crystal; symmetry; lab value; functional; volume [Å³ per atom]
BaTaVO6; Pc; -; DFT-r2SCAN; 13
Be4ZnS5; Cm; -; DFT-r2SCAN; 15
B2O3; P32; B2O3 (P3121): volume = 9.05 Å³/atom (diffraction); DFT-r2SCAN; 7
CsAuCl3; P2/m; CsAuCl3 (Fm-3m): volume = 28.61 Å³/atom (diffraction); rev-vdW-DF2; 30
Tl6Pd2S3; P31m; -; r2SCAN+rVV10; 25
Mo3Re; Fm-3m; -; DFT-r2SCAN; 15
calcium tetrafluoroborate (Ca(BF4)2); I4/m; Ca(BF4)2 (Pbca): volume = 12.56 Å³/atom (diffraction); r2SCAN+rVV10; 14
Y2MgRu2; Immm; -; DFT-r2SCAN; 21
WLi3O4; P-1; -; r2SCAN+U; 9
SnTi2O5; P21/c; -; DFT-r2SCAN; 13
AlScLi4; P4/nmm; -; DFT-r2SCAN; 18
YTeSe; Cmcm; -; r2SCAN+rVV10; 28
lead niobate (PbNb2O6); C2/c; PbNb2O6 (R3m): volume = 13.62 Å³/atom (diffraction); DFT-r2SCAN; 13
trigonal trimagnesium dibismuthide; -; -; r2SCAN+rVV10; 28
PdSiS; Pca21; -; r2SCAN+rVV10; 16
IrRhLu2; Fm-3m; -; DFT (LDA); 18
SrCd(TeO3)2; P1; -; DFT-r2SCAN; 16
GdRuAl; Cmcm; -; DFT-r2SCAN; 19
Mg5Hg3Sb; P63/mcm; -; DFT-r2SCAN; 22
PtPd2TbSi; P4mm; -; DFT-r2SCAN; 18
caesium tetrachloroaluminate (CsAlCl4); I41/a; CsAlCl4 (Pnma): volume = 32.35 Å³/atom (diffraction); r2SCAN+rVV10; 33
AlLuF6; I4/m; -; DFT-r2SCAN; 15
InRuTb2; Fm-3m; -; DFT-r2SCAN; 23
BiLaSr2O6; P21/c; -; DFT-r2SCAN; 16